With r²SCAN+U, we obtain for MgFeGe2O6 in C2/c a density ρ of 4.76 g/cc and an energy above the convex hull of competing phases of -1 meV per atom.
Experiment gives Ca2Sb2O7 (Fd-3m) a volume of 12.27 Å³/atom (diffraction). Calculations on orthorhombic Ca2Sb2O7 in #74 with r²SCAN, at 300 K with vibrations yield a r2SCAN volume at 300 K including vibrational effects of 12.86 Å^3/atom.